Computed values

1. B1 barium monoxide (001) surface, 11.0 Å thick film: WC ionisation energy 2.44 eV; vs measured: BaO (Fm-3m): ionisation energy = 5 eV (photoemission threshold)
2. rock-salt SnTe (Fm-3m), (001) surface, 15.7 Å film: WC ionisation energy 4.18 eV
3. wurtzite CdS (P63mc), (11-20) surface, 6.2 Å film: GGA-PBEsol ionisation energy 6.08 eV; vs measured: CdS (P63mc): ionisation energy = 7.26 eV (photoemission)
4. trigonal ordered CuIn$_{0.5}$Al$_{0.5}$O$_{2}$ (11$\bar{2}$0) surface (P$\bar{3}$m1), 4.6 Å thick film: GGA-PBEsol ionisation energy 4.58 eV
5. rhombohedral ordered ZrNCl$_{0.5}$Br$_{0.5}$ (R3m), two-dimensional (2D) nanosheet, 1 monolayer: HSE (remark: doubtful) ionisation energy 7.01 eV
6. wurtzite zinc telluride (10$\bar{1}$0) surface (P6$_{3}$mc), 11.1 Å thick film: PBE+D4 ionisation energy 5.08 eV; vs measured: ZnTe (F-43m): ionisation energy = 5.79 eV
7. cubic aluminium phosphide (110) surface, 3.9 Å thick film: r2SCAN0 ionisation energy 7.10 eV
8. HgZnTe2 (P3m1), (11-20) surface, 6.8 Å film: GGA-PBEsol ionisation energy 5.40 eV
9. Sb4SeS5 (Cm), sheet, 1 layer: PBE+D3(BJ) (remark: doubtful) ionisation energy 5.56 eV
10. orthorhombic Si$_{3}$GeSn$_{2}$ (100) surface (Imm2), d$_{slab}$ = 8.2 Å, hydrogen termination: GGA-PBEsol ionisation energy 4.48 eV
11. MoTe2, sheet: GGA-PBE ionisation energy 4.84 eV
12. ordered HfSTe$_{0.25}$Se$_{0.75}$, two-dimensional (2D) nanosheet: HSE ionisation energy 5.94 eV
13. monoclinic ordered HfSe$_{0.75}$S$_{1.25}$ (Cm), two-dimensional (2D) nanosheet, layer count 3: PBE+D3(BJ) ionisation energy 5.87 eV
14. Sb$_{2}$SeTe$_{2}$, neutral antisite tellurium on the selenium sublattice (Te$_{Se}$) in a sheet, supercell size: 35 atoms: WC (remark: doubtful) ionisation energy 5.43 eV
15. CuPt-ordered GaAlAs2 (R3m), (11-20) surface, 10.1 Å film: LDA ionisation energy 5.27 eV
16. hexagonal lithium phosphide (11$\bar{2}$0) surface, 8.5 Å thick film: PBE+D3 ionisation energy 4.09 eV
17. cubic aluminum nitride (110) surface (F$\bar{4}$3m), 6.2 Å thick film: GGA-PBE ionisation energy 5.73 eV; vs measured: AlN (P63mc): ionisation energy = 9.5 eV (air-exposed epitaxial film, unchanged after sputter and anneal, synchrotron ARUPS)
18. Janus SnSSe (P3m1), two-dimensional (2D) nanosheet, layer count 3: PBE+D3(BJ) (remark: doubtful) ionisation energy 6.36 eV
19. cristobalite silicon dioxide (001) surface (P4$_{1}$2$_{1}$2), 10.3 Å thick film: HSE06@PBE ionisation energy 9.29 eV; vs measured: SiO2 (amorphous): ionisation energy = 9.4 eV
20. zinc-blende InAs (F-43m), (110) surface, 12.9 Å film: GGA-PBEsol ionisation energy 4.87 eV; vs measured: ionisation energy = 5.37 eV (single crystal, (110) face, 1x1 surface)
21. monoclinic NbLaBa$_{2}$O$_{6}$ (010) surface (C2/m), 9.2 Å thick film: GGA-PBE ionisation energy 5.02 eV
22. trigonal GeSi$_{5}$ (11$\bar{2}$0) surface (P3m1), d$_{slab}$ = 7.8 Å, hydrogen termination: revTPSS ionisation energy 4.79 eV
23. β-gallium(III) oxide (100) surface, 12.1 Å thick film: PBE0@PBE ionisation energy 8.77 eV
24. Au2WS4 (P-42m), sheet, 1 layer: GGA-PBE ionisation energy 4.95 eV
25. rhombohedral ordered ZnS$_{0.4}$Se$_{0.4}$Te$_{0.2}$ (11$\bar{2}$0) surface (R3m), 6.1 Å thick film: GGA-PBE ionisation energy 5.71 eV
26. Bi3SbSe2Te4 (Cm), (010) surface, 6.4 Å film: GGA-PBEsol ionisation energy 5.05 eV
27. orthorhombic BaLi$_{2}$Si (100) surface (Pmmn), 4.7 Å thick film: PW91 ionisation energy 1.72 eV
28. In5P4As (R3m), (11-20) surface, 8.5 Å film: GGA-PBEsol ionisation energy 5.18 eV
29. AlGa3As4 (Cm), (010) surface, 9.9 Å film: HSE06@PBE ionisation energy 5.56 eV
30. hexagonal gallium(II) sulfide (P6$_{3}$mc), two-dimensional (2D) nanosheet, 1 monolayer: PBEsol+D3 ionisation energy 6.15 eV; vs measured: GaS (P63/mmc): ionisation energy = 6.5 eV
31. monoclinic BiSbSTe$_{2}$ (010) surface (C2/m), 6.3 Å thick film: LDA ionisation energy 4.88 eV
32. BiSb3Se2Te4 (Cm), (010) surface, 4.2 Å film: HSE06@PBE ionisation energy 5.20 eV